{"formula": "Gd-Fe-Pt compound GdFePt", "sg": "No. 74", "xc": "PET-OMat-S (machine-learned potential)", "formation energy [eV/atom]": -0.6}
{"formula": "gallium indium nitride (Ga2InN3)", "sg": "No. 186", "xc": "DFT (PBE)", "formation energy [eV/atom]": -0.2}
{"formula": "CaCu5-type ThNi5", "xc": "DFT (PBEsol)", "formation energy [eV/atom]": -0.4, "observed": "formation enthalpy -208.8 kJ/mol (high-temperature direct synthesis calorimetry)"}
{"formula": "Hg2Zn2S3Se", "sg": "No. 156", "xc": "AM05", "formation energy [eV/atom]": -0.4}
{"formula": "Fe-Pt-Pd compound Fe9Pt2Pd", "sg": "No. 123", "xc": "DFT (PBE)", "formation energy [eV/atom]": 0.0}
{"formula": "tungsten hafnium iridium oxide (WHfIr2O8)", "sg": "No. 47", "xc": "DFT (PBEsol)", "remark": "doubtful: it includes the strain energy of another functional's geometry", "formation energy [eV/atom]": -1.7}
{"formula": "lutetium tantalum oxide (LuTaO4)", "sg": "No. 7", "xc": "MACE-MPA-0 (machine-learned potential)", "formation energy [eV/atom]": -3.5}
{"formula": "titanium platinum nickel silicide (TiPtNi2Si4)", "sg": "No. 6", "xc": "DFT (r2SCAN)", "remark": "doubtful: it includes the strain energy of another functional's geometry", "formation energy [eV/atom]": -0.4}
{"formula": "ordered ZnS0.8Se0.2", "sg": "No. 160", "xc": "PET-OMAD-S (machine-learned potential)", "formation energy [eV/atom]": -0.8}
{"formula": "hafnium niobium titanium silicide (HfNb5Ti4Si6)", "sg": "No. 38", "xc": "SevenNet-l3i5 (machine-learned potential)", "formation energy [eV/atom]": -0.8}
{"formula": "TiMo", "sg": "Pm-3m", "xc": "r²SCAN+rVV10", "remark": "doubtful: it includes the strain energy of another functional's geometry", "formation energy [eV/atom]": 0.0}
{"formula": "copper oxide (CuO2)", "sg": "No. 63", "xc": "DFT (PBE)", "remark": "doubtful", "formation energy [eV/atom]": 0.0}
{"formula": "Ca2BiNbO6", "sg": "P4/mmm", "xc": "DFT (PBEsol)", "remark": "doubtful: it includes the strain energy of another functional's geometry", "formation energy [eV/atom]": -2.2}
{"formula": "Pb4S2SeTe", "sg": "No. 156", "xc": "DFT (PBEsol)", "formation energy [eV/atom]": -0.3}
{"formula": "Mg2CdZnO4", "sg": "Pm", "xc": "PBEsol+D3", "remark": "doubtful: it includes the strain energy of another functional's geometry", "formation energy [eV/atom]": -2.0}
{"formula": "Ag2PdBr4", "sg": "P4/mmm", "xc": "DFT (PBE)", "formation energy [eV/atom]": -0.3}